Computed values

compound  symmetry  case  functional  theoretical energy band gap [eV]  experiment
WZn₆  Fm3̄m  -  HSE06 hybrid DFT  0.00  -
C2I4O2Pt2  C2/c  at 4 GPa  GW (G₀W₀@r²SCAN)  2.58  -
rocksalt GaTe  -  +1.5% uniaxial strain along [001]  HSE06 hybrid DFT  0.00  unstrained GaTe (monoclinic, C2/m): band gap = 1.8 eV (direct)
Co3Au3Sn2  P-4m2  -  HISS  0.00  -
NbCr₆Mo  P4/mmm  -  DFT (PBEsol)  0.00  -
borazine (BNH₂)  -  -  HISS  6.89  -
MgBi2O6  P42/mnm  +1.5% uniaxial strain along [110]  TM  0.00  unstrained MgBi2O6 (trirutile, P42/mnm): band gap = 1.66 eV (powder, UV-Vis diffuse reflectance)
Ca₂Mg₂AgAu₃Zn₂  C2  -  r2SCAN meta-GGA  0.00  -